With r²SCAN, we obtain for orthorhombic Ti2ZrPb3O9 [Pmm2, no. 25] ((001)-plane biaxial strain: +2%) an average volume per atom of 13.7 Å3/atom.
Calculations on tetragonal PtFe2Ru [P4/mmm, no. 123] with PET-OMat-S (machine-learned potential) yield a ΔEf of 0.01 eV per atom.
With PBEsol, we obtain for cubic TiSrO3 (+1% [111] uniaxial strain) an average volume per atom of 11.9 Å3/atom. Measurements on unstrained TiSrO3 (Pm-3m) find a volume of 11.91 Å³/atom (diffraction).
With LDA, we obtain for hexagonal GaAuMg [P-62m, no. 189] ((11-20)-plane biaxial strain: +1%) a mean density of states in a window of roughly ±0.2 eV centred on EF of 0.303 states/eV per atom.
With HSE06, we obtain for V3MoO6 [R3] (+2.4% biaxial strain in the (0001) plane) (remark: doubtful) a total magnetic moment per atom of 0.30 μB per atom.
Calculations on anhydrite (CaSO4) ((001)-plane biaxial strain: -2.4%) with r²SCAN yield an average volume per atom of 12.1 Å3/atom. Measurements on unstrained CaSO4 (Cmcm) find a volume of 12.63 Å³/atom (diffraction).
Calculations on a sheet of GaS with HSE06@PBE yield an electron affinity (EA) of 3.49 eV.
Calculations on zinc blende Si0.5Ge0.5 [F-43m, no. 216] with r²SCAN (remark: doubtful: it includes the strain energy of another functional's geometry) yield a total-energy difference E − E_P3m1 of 3.84 meV per atom.